Computed values

At the AM05 level, alpha-Mg<sub>3</sub>Bi<sub>2</sub> (space group P-3m1) shows a lattice constant a of 4.666 Å and a lattice constant c of 7.351 Å. In experiments on Mg3Bi2 (P-3m1), a = 4.666, c = 7.401 Å (D5_2 (La2O3 type)).
At the vdW-DF2 level, cubic Laves phase NbCo<sub>2</sub> shows a net moment of 0.12 μB/atom.
At the revPBE+D3 level, Ni<sub>2</sub>Mo<sub>3</sub>O<sub>8</sub> (space group P6<sub>3</sub>mc) (remark: D3 may have made this false) shows a volume of 11.1 Å³/atom.
At the r2SCAN+U level, triclinic CuWO<sub>4</sub> shows a bulk modulus of 125 GPa. Measurements on it find a bulk modulus of 139 GPa (triclinic cuproscheelite, high-pressure powder x-ray diffraction).
At the HSE06 level, PbF<sub>2</sub> (space group Fm-3m) (remark: without LO-TO splitting) shows a top optical phonon of 242 cm-1. Measurements on it find a highest zone-centre phonon of 257 cm⁻¹ (300 K, Raman scattering).
According to r2SCAN0, 1T-TiSe<sub>2</sub> (space group P-3m1) has an elastic constant C33 of 17.5 GPa, an elastic constant C44 of 6.7 GPa and an elastic constant C66 of 51.6 GPa. In experiments on it, the C33 is 39 GPa, the C44 is 14.3 GPa (trigonal, single crystal, inelastic neutron scattering) and the C66 is 39 GPa (trigonal, single crystal, inelastic neutron scattering).
At the PBE+D3 level, orthorhombic RhGe shows a volume of 14.9 Å³/atom. In the lab, it shows a volume of 15.01 Å³/atom (diffraction).
According to LDA, KDP-type NH<sub>6</sub>AsO<sub>4</sub> has a volume of 8.9 Å³/atom. Measurements on NH6AsO4 (I-42d) find a volume of 9.53 Å³/atom (diffraction).
At the PBE level, O3-LiVO<sub>2</sub> shows an energy of formation of -2.24 eV/atom.
According to r2SCAN+rVV10, Ba<sub>2</sub>YInTe<sub>5</sub> (space group Cmc2<sub>1</sub>) has an energy of formation of -1.57 eV/atom.
According to vdW-DF3-opt2, Mg<sub>3</sub>Cd (space group P6<sub>3</sub>/mmc) has a volume of 21.4 Å³/atom.
According to revTPSS, smithsonite (ZnCO<sub>3</sub>) has a bulk modulus of 127 GPa. Experimentally, it has a bulk modulus of 124 GPa (compression equation of state).
At the r²SCAN level, alpha-WB shows a volume of 10.3 Å³/atom. When WB (I41/amd) is measured, the volume is 10.27 Å³/atom (diffraction).
At the AM05 level, Sc<sub>3</sub>CrO<sub>6</sub> (space group R-3) shows a spin moment of Cr of 2.36 μB.
At the PBE level, hcp Ho shows a volume of 31.4 Å³/atom. As measured, it has a volume of 31.12 Å³/atom (diffraction).
According to r²SCAN, alpha-ZrSi (space group Pnma) has a volume of 17.7 Å³/atom. Measurements on it find a volume of 17.41 Å³/atom (diffraction).